Calculated properties

According to SevenNet-l3i5 (machine-learned potential), BaAl2Ti2O8 (P-3) has a bulk modulus of 66 GPa.
According to DFT-PBEsol, a (100) film of FeIr2Rh (about 8 Å thick ({110} on the underlying tetragonal axes)) has a net magnetic moment μ of 0.79 μB/atom.
According to mBEEF, La4Mg3 (Cmmm) has an average DOS within approximately ±0.4 eV of the Fermi level of 1.377 states/eV per atom.
According to DFT-HSE06, an Ir(Sn) center in pyrite-type SnO2 (Pa-3) (1-in-8 replacement) has a theoretical E_LUMO − E_HOMO of 1.457 eV, a M_tot per cell of 1 μ_B and a largest atomic spin magnetic moment of 0.732 μ_B.
At the DFT-PBEsol level, a Te(Zn)× center (site 2 of 5) in ordered ZnS0.6Te0.4 (Cm) (supercell size: 30 atoms, reference: pure elements) shows a ΔEf of 2.97 eV.
At the DFT-HSE06 level, As substituting for Se (site 1 of 2) in BeCdSe2 (Pmc21) (1 in 16) shows a substitutional energy of 2.65 eV.
According to DFT-HSE06, α′-AlH3 has a theoretical widest band gap in the vicinity of the Fermi level of 4.254 eV and a theoretical E_LUMO − E_HOMO of 4.254 eV. Experiment gives AlH3 (R-3c) an optical gap of 3.72 eV (powder, UV-vis diffuse reflectance absorption edge).
According to MS2, a Cr(Mn) center in RhMn4Ta (F-43m) (1-in-16 replacement) (remark: doubtful: the average over energy may be far from the value at the Fermi level itself, and can even change the other way) has an average DOS within approximately ±0.4 eV of the Fermi level of 1.096 states/eV per atom.
At the DFT-r2SCAN level, PdAg5Sc2In4 (I4mm) shows an average DOS within approximately ±0.4 eV of the Fermi level of 0.316 states/eV per atom and an In2ScPd3–In2ScAg3 mixing energy (P4/mmm endmembers as reference) of -12.00 meV per atom.
According to DFT-HSE06, an AlCoIrMn(110) slab (F-43m) (t_film = 6.2 Å) has an average DOS within approximately ±0.2 eV of the Fermi level of 0.260 states/eV per atom, a spin polarisation in the vicinity of the Fermi level of 6.74 % and a largest atomic spin magnetic moment of 4.138 μ_B.
At the DFT-r2SCAN level, WTiP2 (P-3m1) shows an average DOS within approximately ±0.4 eV of the Fermi level of 0.444 states/eV per atom.
At the DD-r2SCANH level, a neutral S vacancy in Ga2SSe2 (Cm) (30-atom cell) (remark: doubtful) shows a theoretical widest band gap in the vicinity of the Fermi level of 0.821 eV.
According to DFT-HSE06, RhIrP4 (Pc) has a median of the energy distribution of optical transitions of 4.896 eV and a RhP2–IrP2 mixing energy (P21/c endmembers as reference) of -0.795 meV per atom.
According to DFT-r2SCAN, a V(Ti)× center in Ta3Ti (P4/mmm) (in the titanium-rich limit, using a cell of 32 atoms) has a ΔEf of 2.18 eV.
At the N12 level, a Sb(Al) center (site 4 of 4) in kyanite (Al2SiO5) (1-in-8 replacement) shows a theoretical widest band gap in the vicinity of the Fermi level of 3.376 eV and a theoretical E_LUMO − E_HOMO of 3.376 eV. In the lab, undoped Al2SiO5 (kyanite, P-1) shows a band gap of 9.4 eV (300 K, normal-incidence specular reflectance).
At the SCAN+rVV10 level, a V(Al)× center in AlPtHf (P31m) (supercell size: 27 atoms, reference: pure elements) (remark: doubtful: it includes the strain energy of another functional's geometry) shows a ΔEf of 3.02 eV.
At the DFT-HSE06 level, an Al2Pd5(001) slab (C2/c) (t_film = 7.1 Å) shows an average DOS within approximately ±0.2 eV of the Fermi level of 0.281 states/eV per atom.
At the DFT-r2SCAN level, a (001) film of CoSe2 (about 10 Å thick) shows an E_vac − EF of 5.42 eV.
At the DFT-HSE06 level, a Se(Si) center in orthorhombic MgSiN2 (Pna21) (1-in-8 replacement) shows a theoretical widest band gap in the vicinity of the Fermi level of 3.366 eV and a theoretical E_LUMO − E_HOMO of 3.366 eV. Measurements on undoped MgSiN2 (wurtzite-type superstructure, orthorhombic, Pna21) find a band gap of 5.6 eV (powder, X-ray absorption and emission spectroscopy).
At the v2-sregTM level, AuPt9V2 (P4/mmm) shows an average DOS within approximately ±0.4 eV of the Fermi level of 0.900 states/eV per atom, a spin polarisation in the vicinity of the Fermi level of 29.86 % and a largest atomic spin magnetic moment of 0.815 μ_B.
According to DFT-PBEsol, RhSrAs (P63/mmc) has an average DOS within approximately ±0.4 eV of the Fermi level of 0.765 states/eV per atom.
At the DFT (LDA) level, an Ag3Au(010) slab (C2/m) (t_film = 4.3 Å) shows an E_vac − EF of 4.70 eV.
At the DFT-r2SCAN level, MgTa4Rh5 (P4/mmm) shows an average DOS within approximately ±0.2 eV of the Fermi level of 0.764 states/eV per atom.
At the rVV10 level, a neutral Te vacancy (site 2 of 4) in TiMo3Te8 (Cm) (24-atom cell, from the pure elements) shows a ΔEf of 2.85 eV.